{"compound": "NaV2O4", "space_group": "Pmmn", "method": "r²SCAN+U", "volume [Å³/atom]": 11.9, "experimental value": "NaV2O4 (C2/c): volume = 11.58 Å³/atom (293 K, diffraction)"}
{"compound": "PtCu5Au4", "space_group": "P4/mmm", "method": "r²SCAN", "volume [Å³/atom]": 14.3}
{"compound": "LaMg2Au2Zn2", "space_group": "R-3m", "method": "r²SCAN", "volume [Å³/atom]": 21.0}
{"compound": "Rb2Sn2Ge2O7", "space_group": "P-3m1", "method": "r²SCAN", "volume [Å³/atom]": 18.0}
{"compound": "BaMg2Cu", "space_group": "Cmcm", "method": "r²SCAN", "volume [Å³/atom]": 27.5}
{"compound": "MnCu7Zn4", "space_group": "P-1", "method": "r²SCAN", "volume [Å³/atom]": 12.4}
{"compound": "Ta6FeAs2", "space_group": "P-62m", "method": "r²SCAN", "volume [Å³/atom]": 16.3}
{"compound": "Cu2ScSb2O4Se2", "space_group": "I4/mmm", "method": "r²SCAN+rVV10", "volume [Å³/atom]": 15.0}
{"compound": "La3GeTe2", "space_group": "Immm", "method": "r²SCAN+rVV10", "volume [Å³/atom]": 32.9}
{"compound": "Rb6HCl5", "space_group": "C2/m", "method": "r²SCAN+rVV10", "volume [Å³/atom]": 33.9}
{"compound": "BaBe2(BO3)2", "space_group": "C2/c", "method": "r²SCAN", "volume [Å³/atom]": 10.6, "experimental value": "BaBe2(BO3)2 (Fddd): volume = 10.89 Å³/atom (diffraction)"}
{"compound": "NbWIr6", "space_group": "P-6m2", "method": "r²SCAN", "volume [Å³/atom]": 14.6}
{"compound": "Mn2Pd8As", "space_group": "Immm", "method": "r²SCAN", "volume [Å³/atom]": 15.4}
{"compound": "Y2MnPt4Al3", "space_group": "P-4m2", "method": "r²SCAN", "volume [Å³/atom]": 18.2}
{"compound": "Rb2Pu(PO4)2", "space_group": "P-3", "method": "r²SCAN", "volume [Å³/atom]": 17.9}
{"compound": "La4PdGe3", "space_group": "Pmm2", "method": "r²SCAN", "volume [Å³/atom]": 27.0}
{"compound": "Ni3MnSe6", "space_group": "R3", "method": "r²SCAN", "volume [Å³/atom]": 18.2}
{"compound": "Ta4MoCr", "space_group": "P4/mmm", "method": "r²SCAN", "volume [Å³/atom]": 16.5}
{"compound": "AgCu2RuF8", "space_group": "P-1", "method": "r²SCAN", "volume [Å³/atom]": 13.1}
{"compound": "Pd2Si", "space_group": "I4/mmm", "method": "r²SCAN", "volume [Å³/atom]": 15.3, "experimental value": "Pd2Si (P-62m): volume = 13.94 Å³/atom (diffraction)"}
{"compound": "Ti2TcGa", "space_group": "P4/mmm", "method": "r²SCAN", "volume [Å³/atom]": 15.2}
{"compound": "Ce4N2Te3", "space_group": "Pnma", "method": "r²SCAN+rVV10", "volume [Å³/atom]": 27.3}
{"compound": "La2AgIn", "space_group": "Fm-3m", "method": "r²SCAN", "volume [Å³/atom]": 29.8}
{"compound": "Tl2SmHoS4", "space_group": "P2/m", "method": "r²SCAN+rVV10", "volume [Å³/atom]": 26.1}
{"compound": "Y3Ag4Sn4", "space_group": "Immm", "method": "r²SCAN", "volume [Å³/atom]": 23.2}
{"compound": "MgPtIn2", "space_group": "Cmcm", "method": "r²SCAN", "volume [Å³/atom]": 20.7}
{"compound": "Y2GaSi2", "space_group": "P4/mbm", "method": "r²SCAN", "volume [Å³/atom]": 20.6}
{"compound": "La2PtGa8", "space_group": "P4/mmm", "method": "r²SCAN", "volume [Å³/atom]": 20.6}
{"compound": "Sc2IrPtGa4", "space_group": "Amm2", "method": "r²SCAN", "volume [Å³/atom]": 16.8}
{"compound": "C8H4BrN2OTl", "space_group": "P21/c", "method": "r²SCAN+rVV10", "volume [Å³/atom]": 12.8}
{"compound": "V4Pd", "space_group": "Fmmm", "method": "r²SCAN", "volume [Å³/atom]": 13.6}
{"compound": "TiV2Mo2", "space_group": "Cmcm", "method": "r²SCAN", "volume [Å³/atom]": 14.7}